{"formula": "monoclinic sodium nickel dioxide", "xc": "r²SCAN", "a-axis length [angstrom]": 5.332, "lattice constant b [angstrom]": 2.826, "unit-cell edge length c [angstrom]": 5.544, "β angle [degrees]": 110.92, "experiment": "a = 5.319, b = 2.845, c = 5.583 Å (Rietveld refinement of powder X-ray and neutron diffraction, on the paper's own axes)"}
{"formula": "alpha-potassium acid fluoride", "sg": "I4/mcm", "xc": "r²SCANh", "a-axis length [angstrom]": 5.605, "unit-cell edge length c [angstrom]": 6.720, "experiment": "a = 5.67, c = 6.81 Å (tetragonal)"}
{"formula": "AlB2-type MnB2", "sg": "P6/mmm", "xc": "SCAN", "a-axis length [angstrom]": 3.000, "unit-cell edge length c [angstrom]": 3.009, "experiment": "a = 3.006, c = 3.038 Å (powder, 300 K, X-ray diffraction)"}
{"formula": "alpha-Cs3Sb2Cl9", "sg": "P321", "xc": "rev-vdW-DF2", "average volume per atom [Å³/atom]": 32.5, "experiment": "volume = 33.68 Å³/atom (diffraction)"}
{"formula": "cotunnite-type calcium dihydride", "sg": "Pnma", "xc": "r²SCAN0", "ΔE_f [eV atom⁻¹]": -0.70, "experiment": "formation enthalpy = -186.2 kJ/mol (298 K)"}
{"formula": "CuFeS2 (copper iron disulfide)", "sg": "I-42d", "xc": "B3LYP", "remark": "the highest polar mode's", "zone-center transverse-optic mode frequency ω_TO [cm-1]": 339}
{"formula": "cattierite (cobalt disulphide)", "xc": "r²SCAN+D3", "net magnetization [μB/atom]": 0.33, "experiment": "saturation moment per atom = 0.28 μB (pyrite)"}
{"formula": "α-uranium disilicide", "xc": "vdW-DF2", "spin moment per U atom [μB]": 2.17}
{"formula": "rock-salt NbC", "sg": "Fm-3m", "xc": "rVV10", "remark": "without LO-TO splitting", "highest phonon wavenumber at q = 0 (without LO–TO splitting) [cm-1]": 498, "experiment": "zone-centre TO phonon = 17 THz (zone-centre optical mode, TO and LO not distinguished)"}
{"formula": "B2 YRh", "xc": "revTPSS", "spin moment per Rh atom [μB]": 0.00}
{"formula": "C14 ScOs2", "xc": "SCAN", "ΔE_f [eV atom⁻¹]": -0.53}
{"formula": "L21 Ni2TiGa", "xc": "LAK", "spin moment per Ni atom [μB]": 0.53, "spin moment per Ti atom [μB]": 0.04}
{"formula": "Cs3Sb2Br9 (caesium antimony bromide)", "sg": "P-3m1", "xc": "B3LYP", "a-axis length [angstrom]": 8.329, "unit-cell edge length c [angstrom]": 10.091, "experiment": "a = 7.902, c = 9.712 Å (layered vacancy-ordered perovskite, 300 K, powder XRD)"}
{"formula": "skutterudite CoAs3", "sg": "Im-3", "xc": "LDA", "bulk modulus B [GPa]": 138, "experiment": "bulk modulus = 101 GPa (skutterudite)"}
{"formula": "CdI2-type cobaltous iodide", "xc": "revTPSS", "remark": "it relaxed far from the starting structure", "ΔE_f [eV atom⁻¹]": -0.04, "experiment": "formation enthalpy = -88.7 kJ/mol (298 K)"}
{"formula": "Zn2GeO4", "sg": "R-3", "xc": "SCAN", "a-axis length [angstrom]": 14.243, "unit-cell edge length c [angstrom]": 9.509, "experiment": "a = 14.22, c = 9.48 Å"}
{"formula": "LuNi", "sg": "Pnma", "xc": "PBE+D3", "a-axis length [angstrom]": 6.810, "lattice constant b [angstrom]": 4.044, "unit-cell edge length c [angstrom]": 5.275}
{"formula": "BiSeI (bismuth selenide iodide)", "sg": "Pnma", "xc": "HSE06+D3", "calculated E_g (direct) [eV]": 2.17, "experiment": "BiSeI (Pnma): smallest direct gap = 1.39 eV (film, room-temperature photoluminescence peak)"}
{"formula": "TlGaTe2 (thallium gallium ditelluride)", "sg": "I4/mcm", "xc": "r²SCAN", "a-axis length [angstrom]": 8.591, "unit-cell edge length c [angstrom]": 6.885, "experiment": "a = 8.43, c = 6.858 Å (TlSe type, 298 K, X-ray powder diffraction)"}
{"formula": "anti-CdI2-type ditantalum carbide", "xc": "PBE+D3", "ΔE_f [eV atom⁻¹]": -0.64, "experiment": "formation enthalpy = -208.4 kJ/mol (298.15 K)"}
{"formula": "orthorhombic perovskite samarium ferrite", "xc": "revPBE+D3", "remark": "4f moments left out", "spin moment per Fe atom [μB]": 3.56, "experiment": "ordered moment = 3.692 μB (single crystal, for Fe, single-crystal neutron diffraction at 300 K)"}
{"formula": "marcasite-type ruthenium diantimonide", "case": "structure relaxed at the r²SCAN level", "xc": "TASK", "calculated E_gap [eV]": 0.22, "experiment": "band gap = 0.3 eV (powder, 300 K, thermal activation of conductivity)"}
{"formula": "L12 ThRh3", "xc": "BEEF-vdW", "ΔE_f [eV atom⁻¹]": -0.74, "experiment": "formation enthalpy = -321.7 kJ/mol (cubic, 298 K)"}
{"formula": "ZnTe", "sg": "F-43m", "xc": "GGA-PBE", "highest Γ-point phonon frequency including LO-TO splitting [cm-1]": 194, "LO(Γ) frequency [cm-1]": 194, "experiment": "zone-centre LO phonon = 25.5 meV (300 K)"}
{"formula": "β-gallium sesquioxide", "sg": "C2/m", "case": "structure relaxed at the r²SCAN level", "xc": "mBJ", "calculated E_gap [eV]": 4.62, "experiment": "band gap = 4.85 eV (β)"}
{"formula": "C15 NbCo2", "sg": "Fd-3m", "xc": "optB88-vdW", "net magnetization [μB/atom]": 0.00}
{"formula": "K2ReH9 (potassium enneahydridorhenate)", "sg": "P-62m", "xc": "HSE06+D3", "average volume per atom [Å³/atom]": 11.2, "experiment": "volume = 12.23 Å³/atom (diffraction)"}
{"formula": "Ba2EuSbO6", "sg": "Fm-3m", "xc": "LDA", "a-axis length [angstrom]": 8.396, "experiment": "a = 8.489 Å"}
{"formula": "orthorhombic tungsten(IV) telluride", "xc": "MS2", "remark": "the same as without the splitting, since it is a metal in MS2", "highest Γ-point phonon frequency including LO-TO splitting [cm-1]": 245}
{"formula": "K3CdB5O10", "sg": "P2_1/c", "xc": "r²SCAN+D3", "a-axis length [angstrom]": 7.506, "lattice constant b [angstrom]": 18.626, "unit-cell edge length c [angstrom]": 8.341, "β angle [degrees]": 120.82}
{"formula": "Rb3Sb2Br9", "sg": "P-3m1", "case": "r2SCAN+rVV10 optimized structure", "xc": "r²SCANh", "calculated E_g (direct) [eV]": 2.42, "experiment": "optical gap = 2.48 eV (at an unstated temperature)"}
{"formula": "NaCeP2Se6", "sg": "P21/c", "xc": "optB86b-vdW", "spin moment per Ce atom [μB]": 0.99}